- skutterudite iridium triantimonide, -0.8% [111] uniaxial strain: PBE0@PBE (remark: doubtful: the smearing may have much effect on the result) calculated lowest direct band-gap energy E_dir 1.142 eV
- YNbO4 (space group P-4m2), at 3 GPa: HSE06@PBE calculated lowest direct band-gap energy E_dir 4.157 eV [expt.: YNbO4 (C2/c): optical gap = 4.4 eV (at an unstated temperature, from Tauc plots of transmittance, on a single crystal)]
- tantalum dioxyfluoride (TaO2F) (space group P4/mmm), +1.5% uniaxial deformation along [110], cell otherwise fixed: RPBE calculated lowest direct band-gap energy E_dir 2.460 eV [expt.: unstrained TaO2F (Pm-3m): optical gap = 4.1 eV (powder, diffuse reflectance)]
- ordered Sn0.5Ge0.5C3 (space group P-42m): HSE06 hybrid DFT calculated lowest direct band-gap energy E_dir 1.829 eV
- SbSBr (space group Pnma): HSE06@PBE calculated lowest direct band-gap energy E_dir 2.544 eV [expt.: optical gap = 2.2 eV (approximate, light absorption)]
- ordered SnS1.5Se0.5 (space group P3m1), ε_biax = +2% in the (0001) plane: HSE06@PBE calculated lowest direct band-gap energy E_dir 1.431 eV
- ZrSiC2 (space group R3m), ε_biax = +3% in the (0001) plane: GGA-PBE calculated lowest direct band-gap energy E_dir 1.170 eV
- tungsten trioxide (WO3) (space group Pm-3m): GGA-PBE calculated lowest direct band-gap energy E_dir 1.655 eV [expt.: WO3 (P21/c): smallest direct gap = 3.5 eV (direct optical gap, photoelectrochemical)]
- Mg2ZnO3 (space group P3m1), -2.4% biaxial strain in the (0001) plane: mBJ calculated lowest direct band-gap energy E_dir 3.765 eV
- SnGeO4 (space group Cmmm): GGA-PBE calculated lowest direct band-gap energy E_dir 0.680 eV
- ordered InTe0.75S0.25 (space group Cmmm): HSE06@PBE calculated lowest direct band-gap energy E_dir 0.510 eV
- Al2Te3 (space group P61), at 2 GPa: DFT-LDA calculated lowest direct band-gap energy E_dir 1.302 eV [expt.: Al2Te3 (hexagonal, P63mc) at ambient pressure: band gap = 2.2 eV]
- stishovite (silica): GGA-PBE calculated lowest direct band-gap energy E_dir 5.404 eV [expt.: optical gap = 8.75 eV (single crystal, 290 K, optical absorption threshold)]
- alpha-berlinite (aluminum phosphate), at 5 GPa: HSE06 hybrid DFT calculated lowest direct band-gap energy E_dir 7.852 eV
- Ta2O4S (space group C2/m), at 6 GPa: mBJ calculated lowest direct band-gap energy E_dir 0.763 eV
- WSe2 (space group R3m), on the lattice of WS2: HSEsol calculated lowest direct band-gap energy E_dir 2.200 eV [expt.: unstrained WSe2 (P63/mmc): smallest direct gap = 1.69 eV (0 K, reflectance of the A exciton)]